InGeBi (Cm) by DFT-r2SCAN → volume 27.0 Å³ per atom
Cd2Zn3S3Te2 (R3m) by r²SCAN+rVV10 → volume 25.1 Å³ per atom
UNi2P2 (I4/mmm) by PET-OMat-S (machine-learned potential) → volume 13.9 Å³ per atom
HgCuBrI (P3m1) by DFT-r2SCAN → volume 32.2 Å³ per atom
W2Ir6SiGe3 (I4mm) by DFT-PBEsol → volume 14.2 Å³ per atom
Sr2La2ZnW2O12 (R-3m) by DFT-PBEsol → volume 12.5 Å³ per atom
Te (tellurium) (Pm-3m), at 1.5 GPa by rSCAN → volume 31.5 Å³ per atom; vs experiment: Te (P3221) at ambient pressure: volume 33.77 Å³/atom (diffraction)
Ni2Se3S (Cm) by r²SCAN+D3(BJ) → volume 17.2 Å³ per atom
BeCdSeTe (P3m1) by PET-OMat-S (machine-learned potential) → volume 26.1 Å³ per atom
Ru2CoNiAl4 (P4/mmm), P4/mmm order with 33% unlike pairs by vdW-DF2 → volume 13.4 Å³ per atom
HgSnSeTe (P63mc), at 4.5 GPa by r²SCAN+rVV10 → volume 28.8 Å³ per atom
KNaPH (P3m1), -1.5% uniaxial strain along [11-20] by AM05 → volume 22.9 Å³ per atom
GaAlNBi (Pmn21), +2.4% biaxial strain in the (010) plane by rev-vdW-DF2 → volume 20.5 Å³ per atom
Na2LiSbS4 (I-4) by DFT (LDA) → volume 22.3 Å³ per atom
Al4TeSeS2 (P1) by r²SCAN+D3(BJ) → volume 25.2 Å³ per atom
BeP2 (P21/c) by CHGNet 0.3.0 (machine-learned potential) → volume 16.0 Å³ per atom